| formula | symmetry | system | theory | remark | result | expt. |
|---|---|---|---|---|---|---|
| VTlF3 | Pm-3m | - | SevenNet-0 (machine-learned potential) | - | shear modulus (VRH average) 19.82 GPa; E_Hill 53.48 GPa; highest phonon frequency at q = 0 for the cell used in the calculation 318.4 1/cm; isotropic Poisson ratio (VRH) 0.349; polycrystalline longitudinal sound velocity 3.625 km/s; polycrystalline transverse sound velocity 1.745 km/s | - |
| Ba₃GaO₅ | I4/mcm, tetragonal | - | rev-vdW-DF2 | - | D(E) averaged from about 0.4 eV below to about 0.4 eV above EF 1.069 states/eV per atom | - |
| LaZrBiO₆ | P312, trigonal | - | HLE17 | - | me* 1.17 m₀ | - |
| Lu2ZnSb | Amm2 | - | rSCAN | doubtful: it includes the strain energy of another functional's geometry | enthalpy of formation -0.72 eV per atom | - |
| Co₆Zn₃Si₂Ge | Cmmm, orthorhombic | ε_biax = -1% in the (001) plane | PBEsol | - | cell volume per atom 11.0 Å³ per atom | - |
| YNbO₄ | P2/c, monoclinic | using the InNbO₄ cell parameters | evGW0@r2SCAN | - | computed direct band gap 5.667 eV | unstrained YNbO4 (monoclinic fergusonite, C2/c): band gap = 4.55 eV (powder, UV-vis diffuse reflectance) |
| Ba₃Sr | Cmmm, orthorhombic | - | MS1 | - | enthalpy of formation 0.00 eV per atom | - |
| FeIr2Rh2 | Cm | - | BLYP | not the ground state | magnetic moment 0.68 Bohr magnetons per atom | - |
| YSc₂In₃N₆ | P3m1, trigonal | - | PET-OMat-S (machine-learned potential) | - | cell volume per atom 12.8 Å³ per atom | - |
| Fe₉AlZn₂ | P3̄m1, trigonal | - | HSE06 | - | cell volume per atom 13.0 Å³ per atom | - |
| Y₂Ir₂In | Immm, orthorhombic | ε_biax = +3% in the (100) plane | HSE06 | - | computed bandgap 0.00 eV | - |
| CuSiAsS | R3m, rhombohedral | - | PBEsol | doubtful | lattice thermal conductivity (κxx + κyy + κzz)/3 at 300 K 17.37 W/m-K; phonon thermal conductivity along the c-axis at 300 K 13.68 W/m-K; average lattice thermal conductivity of the isotopically pure crystal at 300 K 17.57 W/m-K | - |
| TaZrCrMo₃ | R3m, rhombohedral | - | AM05 | - | enthalpy of formation -0.03 eV per atom | - |
| Al₃B₂P₄Sb | R3m, rhombohedral | - | MACE-MPA-0 (machine-learned potential) | - | enthalpy of formation -0.09 eV per atom | - |
| Ta₂W₂Ti | I4mm, tetragonal | - | HSE06 | - | computed bandgap 0.00 eV | - |
| ZrTiZn2Si4 | P4mm | on the lattice of ZrTiCu2Si4 | HSE06 | - | D(E) averaged from about 0.2 eV below to about 0.2 eV above EF 0.266 states/eV per atom | - |
| GeSi₂ | P3̄m1, trigonal | ε_biax = +1.5% in the (0001) plane | HSE12 | - | computed direct band gap 1.785 eV | - |
| Ta₂AgPdAl₂ | C2/m, monoclinic | - | r²SCAN | - | density 11.00 g/cm3; mean nearest-neighbor separation 2.673 Å; unit-cell parameter a 8.724 Å; unit-cell edge length b 5.182 Å; length of lattice vector c 5.155 Å; conventional-cell β 125.3 degrees | - |
| YLaAl₄ | F4̄3m, cubic | using the YScAl₄ cell parameters | PET-OMat-S (machine-learned potential) | - | lowest zone-centre optic mode frequency (negative when imaginary) 145.9 1/cm | - |
| NbAgAu | P6₃/mmc, hexagonal | - | HSE06 | - | computed bandgap 0.00 eV | - |
| Mg₂Zn₃S₄Te | R3m, rhombohedral | - | r²SCAN | without LO-TO splitting | top zone-centre optical mode 402 1/cm | - |
| SrPd | R3̄m, rhombohedral | - | PET-MAD-S 1.6 (machine-learned potential) | - | enthalpy of formation -0.52 eV per atom | - |
| LaInO3 | P63/mmc | -1.2% biaxial strain in the (0001) plane | PET-OMat-S (machine-learned potential) | - | cell volume per atom 15.9 Å³ per atom | unstrained LaInO3 (Pnma): volume = 13.97 Å³/atom (295 K, diffraction) |
| BiInO2S | P4mm | - | LDA | doubtful: it includes the strain energy of another functional's geometry | enthalpy of formation -1.40 eV per atom | - |